Task: estimate the DFT-PBE result for WVS4 (P-3m1) (remark: doubtful: it includes the strain energy of another functional's geometry).
Answer: energy of formation -0.91 eV/atom

Task: estimate the DFT-PBE result for IrCoNi2Si4 (iridium cobalt nickel silicide) (Pm) (-1.2% biaxial strain in the (001) plane).
Answer: density of states within about 0.2 eV of the Fermi level 0.349 states/eV per atom

Q: What does hybrid DFT (HSE06) give for Sn2GeSi (P-4m2) (at 4.5 GPa)?
A: The theoretical band gap is 0.74 eV.

Q: What does PBEsol+D3(BJ) give for PF5 (P63/mmc) (+4.5% shear strain between [1-100] and [0001]) (remark: doubtful)?
A: The hole mass (harmonic mean over directions) is 7.493 m_e.

Q: What does DFT-PBE give for Pb2SSe (Pmm2)?
A: The energy of formation is -0.54 eV/atom.

Q: What does vdW-DF-C09 give for beta′-ZnAg (Pm-3m)?
A: The bulk modulus is 126 GPa.

Task: estimate the DFT-PBE result for CaZrAs2Si2 (Imm2).
Answer: density 4.490 g/cm³, mean distance to the nearest neighbour 2.604 Å, lattice constant a 3.661 Å, lattice constant b 3.666 Å, lattice constant c 18.59 Å and mean distance from the As site to its first shell of neighbours 2.485 Å

Q: What does SevenNet-0 (machine-learned potential) give for Cd2SSe (R-3m)?
A: The shear modulus (Hill average) is 23.01 GPa, the Young's modulus (Hill average) is 61.83 GPa, the elastic constant C11 is 96.71 GPa, the elastic constant C12 is 50.65 GPa, the elastic constant C13 is 48.52 GPa and the elastic constant C33 is 104.2 GPa.

Task: estimate the DFT-PBEsol result for ScGaO3 (scandium gallium oxide) (Cm).
Answer: theoretical band gap 2.92 eV

Q: What does SevenNet-l3i5 (machine-learned potential) give for LuInGa2O6 (lutetium indium gallium oxide) (P-3m1) (on the lattice of ScInGa2O6)?
A: The lowest optical phonon at the zone centre (negative if imaginary) is 76.39 cm⁻¹.

Q: What does MACE-MPA-0 (machine-learned potential) give for Cr4CN3 (Pmmm)?
A: The energy of formation is -0.31 eV/atom.

Q: What does SCAN give for Mg3ZnN (Pm-3m)?
A: The energy of formation is -0.44 eV/atom.

Task: estimate the DFT (r2SCAN) result for zincblende ZnO.
Answer: volume 11.9 Å³/atom
In the lab, ZnO (P63mc) shows a volume of 11.90 Å³/atom (298 K, diffraction).

Q: What does MACE-MPA-0 (machine-learned potential) give for CaZrP2 (calcium zirconium phosphide) (R-3m)?
A: The bulk modulus is 77 GPa.

Q: What does SevenNet-l3i5 (machine-learned potential) give for Ca2SiCO6 (R32)?
A: The bulk modulus is 66 GPa.

Task: estimate the DFT-PBEsol result for LuGaO3 (lutetium gallium oxide) (P6_3/mmc) (-0.5% biaxial strain in the (0001) plane).
Answer: lattice constant a 3.401 Å, lattice constant c 11.63 Å, density 8.345 g/cm³, mean distance to the nearest neighbour 1.981 Å, shortest distance from O to its first shell of neighbours 1.913 Å and longest distance from O to its first shell of neighbours 1.963 Å
In experiments on unstrained LuGaO3 (phase not stated), the density is 8.8 g/cm³.

Q: What does DFT-PBEsol give for GeSb2Se2Te2 (R-3m) (+1.5% biaxial strain in the (0001) plane)?
A: The density of states within about 0.2 eV of the Fermi level is 0.113 states/eV per atom, the energy relative to the unstrained cell is 2.546 meV/atom and the mean in-plane stress, positive in tension is 1.102 GPa.

Task: estimate the DFT-PBEsol result for Si5Ge3 (P-43m) (-3% biaxial strain in the (110) plane).
Answer: energy relative to the unstrained cell 23.03 meV/atom and mean in-plane stress, positive in tension -5.747 GPa

Task: estimate the DFT-PBEsol result for the Ti-W-Al compound TiWAl2 (Cmmm).
Answer: lowest optical phonon at the zone centre (negative if imaginary) 104.4 cm⁻¹

Q: What does RPBE give for CdBeSSe (P3m1) (remark: doubtful; without LO-TO splitting)?
A: The top optical phonon is 669 cm-1.

Task: estimate the HSE06@PBE result for Al2AsP (P3m1) (+3% biaxial strain in the (10-10) plane, other dimensions held).
Answer: theoretical band gap 2.16 eV

Q: What does PBE+D3(BJ) give for BiSbSe2Te (C2/m) (-3% uniaxial strain along [001])?
A: The volume is 28.7 Å³/atom.

Q: What does GW (G0W0@LDA) give for LiCl (lithium chloride) (P6_3mc) (+0.8% uniaxial strain along [0001])?
A: The theoretical smallest direct gap is 8.825 eV.
In the lab, unstrained LiCl (Fm-3m) shows a band gap of 9.4 eV.

Q: What does DFT-PBEsol give for Hf2Al3C4 (hafnium aluminum carbide) (P6_3/mmc) (+1.8% shear strain between [0001] and [1-100])?
A: The density of states within about 0.4 eV of the Fermi level is 0.100 states/eV per atom, the energy relative to the unstrained cell is 2.051 meV/atom and the shear stress is 3.152 GPa.